{"formula": "monoclinic Cu2GeS3", "sg": "Cc", "case": "on the r2SCAN structure", "xc": "G0W0 and the Wannier-Mott model, for the lowest exciton, which may be dark or indirect", "remark": "with the binding by the Wannier–Mott model", "computed optical gap [eV]": 1.01, "expt.": "band gap = 1.59 eV (exciton photoluminescence)"}
{"formula": "AgHg₂F₆", "sg": "P4₂/mnm", "xc": "r2SCAN meta-GGA", "field gradient Vzz (Hg) [×10²¹ V/m²]": -24.8, "field gradient's asymmetry (Hg)": 0.77, "quadrupole coupling size (Hg) [MHz]": 232, "highest NQR line (Hg) [MHz]": 127}
{"formula": "SrRh₂Ga₂", "sg": "Fddd", "xc": "r2SCAN meta-GGA", "field gradient's asymmetry (Rh)": 0.17}
{"formula": "Ba₆As₂P", "sg": "P2₁/c", "xc": "r²SCAN+rVV10", "net magnetic moment [μB/atom]": 0.00}
{"formula": "Ca₂SnO₄", "sg": "Imma", "case": "calcium self-interstitial, at the chemical potential limit most favorable to the defect", "xc": "r²SCAN with HSE06 band edges", "remark": "further charges may be stable", "formation energy with Fermi level in mid gap [eV]": -0.92}
{"formula": "Bi2Sn5S8", "sg": "P-3m1", "case": "electrons", "xc": "r²SCAN+SOC", "remark": "The undoped crystal's own electrons and holes change the coefficient by 10 μV/K or more up to 10²⁰ per cm³ at 300 K, up to 10²⁰ at 600 K and up to 10²⁰ at 900 K, and the second set's often at heavier doping and lower temperature too. Those values, of which some even have their sign reversed, hang on the overlap, and on giving electrons and holes the same relaxation time. r2SCAN can close a real gap. HSE06 gives these bands no gap", "highest power factor over relaxation time (300 K) [×10¹⁰ W/(m K² s)]": 3.9, "highest power factor over relaxation time (600 K) [×10¹⁰ W/(m K² s)]": 9.7, "highest power factor over relaxation time (900 K) [×10¹⁰ W/(m K² s)]": 15}
{"formula": "cubic Y₂O₃", "sg": "Ia3̄", "case": "carbon incorporated on the yttrium sublattice, crystallographic site 24d, x/a = 0.28, y/b = 0, z/c = 0.25", "xc": "r²SCAN with HSE06 band edges", "transition level above valence band (+1/-1) [eV]": 3.60, "transition level below conduction band (+1/-1) [eV]": 2.05, "transition level above valence band (-1/-2) [eV]": 5.09, "transition level below conduction band (-1/-2) [eV]": 0.57, "transition level above valence band (-2/-3) [eV]": 5.14, "transition level below conduction band (-2/-3) [eV]": 0.51}
{"formula": "BaAg2BS4", "sg": "I-42m", "xc": "r2SCAN meta-GGA", "elastic constant (C66) [GPa]": 31.8}
{"formula": "CrNi₁₂Ge₃", "sg": "P4/mmm", "xc": "r²SCAN+SOC", "magnetic anisotropy constant [MJ/m³]": -0.057, "magnetic anisotropy energy [meV per magnetic atom]": -0.063}
{"formula": "amorphous HfAl2O5", "case": "Cr on Al's site, mean over sites", "xc": "r2SCAN meta-GGA", "remark": "the same calculation in HSE06 failed its lab check; a learned potential made the glass", "transition level above valence band (+3/+1) [eV]": 0.33}
{"formula": "La₃YO₆", "sg": "Ia3̄", "case": "magnesium incorporated on the lanthanum sublattice, at the chemical potential limit most favorable to the defect", "xc": "r²SCAN with HSE06 band edges", "formation energy with Fermi level at valence band top (charge +2) [eV]": 0.84}
{"formula": "C₆H₄HgN₄S₂", "sg": "C2/c", "xc": "r²SCAN+rVV10", "field gradient Vzz (Hg) [×10²¹ V/m²]": -25.3, "field gradient's asymmetry (Hg)": 0.40, "quadrupole coupling size (Hg) [MHz]": 237, "highest NQR line (Hg) [MHz]": 122}
{"formula": "Y₃ScFe₈", "sg": "R3m", "xc": "r²SCAN+SOC", "orbital moments (spins along c, Sc) [μB]": -0.001}
{"formula": "VFeCo₂", "sg": "P4/mmm", "xc": "r²SCAN+SOC", "orbital moments (spins along c, Fe) [μB]": 0.047, "orbital moments (spins along a, Fe) [μB]": 0.045}
{"formula": "La₆Au₂CO", "sg": "P2₁/c", "case": "197Au Mössbauer spectroscopy", "xc": "r2SCAN meta-GGA", "quadrupole splitting (Au) [mm/s]": 1.03, "field gradient Vzz (Au) [×10²¹ V/m²]": 9.65, "field gradient's asymmetry (Au)": 0.22}
{"formula": "SrDy₂S₄", "sg": "Pnma", "xc": "r2SCAN meta-GGA", "hole polaron mass [m_e]": 1.8}